DFT results

- Ag₄MgCa₃ (space group #123): r2SCAN shear modulus 17.1 GPa, Young's modulus 45.5 GPa, ν 0.33, density 5.12 g/cm³, incompressibility K 45.4 GPa, A_U 0.29
- Zn₃YCa₂ (space group #123): r2SCAN shear modulus 28.3 GPa, Young's modulus 70.0 GPa, ν 0.24, density 4.26 g/cm³, incompressibility K 44.2 GPa, A_U 0.74
- CoCa₄O₆ (space group #167): r2SCAN+U shear modulus 69.6 GPa, Young's modulus 176 GPa, ν 0.26, density 3.95 g/cm³, incompressibility K 124 GPa, A_U 0.17
- CuPd₆Hf (space group #123): r2SCAN shear modulus 56.1 GPa, Young's modulus 153 GPa, ν 0.36, density 12.2 g/cm³, incompressibility K 183 GPa, A_U 2.2
- Sc₂ZnTe₄ spinel: r2SCAN+rVV10 shear modulus 21.8 GPa, Young's modulus 57.6 GPa, ν 0.32, density 5.34 g/cm³, incompressibility K 53.5 GPa, A_U 0.27
- Cu₃Ge (copper germanide) (space group #221): r2SCAN shear modulus 50.7 GPa, Young's modulus 136 GPa, ν 0.34, density 8.82 g/cm³, incompressibility K 144 GPa, A_U 0.27
- SnPtBa (space group #198): r2SCAN shear modulus 17.7 GPa, Young's modulus 48.0 GPa, ν 0.36, density 8.20 g/cm³, incompressibility K 57.4 GPa, A_U 0.05
- BiNiTi₃ (space group #11): r2SCAN shear modulus 46.4 GPa, Young's modulus 121 GPa, ν 0.31, density 7.60 g/cm³, incompressibility K 104 GPa, A_U 0.74
- Y2AuZn (space group P4/mmm): r2SCAN shear modulus 38.1 GPa, Young's modulus 98.8 GPa, ν 0.30, density 8.01 g/cm³, incompressibility K 80.5 GPa, A_U 0.17
- MgSiO3 (space group Pbcn): r2SCAN shear modulus 69.5 GPa, Young's modulus 174 GPa, ν 0.25, density 3.10 g/cm³, incompressibility K 115 GPa, A_U 0.31; vs experiment: shear modulus 63 GPa (protoenstatite, 298 K, isotropic average), density 3.1 g/cm³ (protoenstatite, theoretical density), bulk modulus 112 GPa (protoenstatite); MgSiO3 (Pbca): Poisson's ratio 0.215 (295 K, Voigt-Reuss-Hill average of measured elastic constants); MgSiO3 (phase not stated): Young's modulus 90 GPa (ceramic)
- SnHPO₄ (tin(II) hydrogen phosphate) (space group #14): r2SCAN+rVV10 shear modulus 17.4 GPa, Young's modulus 44.5 GPa, ν 0.28, density 4.06 g/cm³, incompressibility K 29.6 GPa, A_U 1.4; vs experiment: density 4 g/cm³
- ScBa₂TeO₆ (space group #225): r2SCAN shear modulus 88.7 GPa, Young's modulus 220 GPa, ν 0.24, density 6.25 g/cm³, incompressibility K 143 GPa, A_U 0.00